How well do first-principles methods describe Rb2NiF6 (Fm-3m)?

Lattice constant a: expt.: 8.462 Å (diffraction); 8.44 Å (cubic) | calculated: r²SCAN 8.388 Å; GGA-PBE 8.624 Å; GGA-PBEsol 8.396 Å
Volume: expt.: 16.83 Å³/atom (diffraction) | calculated: GGA-PBE 17.84 Å³/atom; LAK 16.12 Å³/atom; r²SCAN 16.5 Å³/atom; AM05 17.61 Å³/atom; PET-OMAD-S (machine-learned potential) 16.65 Å³/atom; TPSS 17.66 Å³/atom; r2SCAN+rVV10 15.84 Å³/atom; LDA 14.8 Å³/atom; GGA-PBEsol 16.44 Å³/atom; PET-OMat-S (machine-learned potential) 17.63 Å³/atom; MACE-MPA-0 (machine-learned potential) 18.32 Å³/atom; r2SCAN+U 16.49 Å³/atom; PET-OMat-S+D3(BJ) (machine-learned potential) 16.82 Å³/atom; SevenNet-l3i5 (machine-learned potential) 17.62 Å³/atom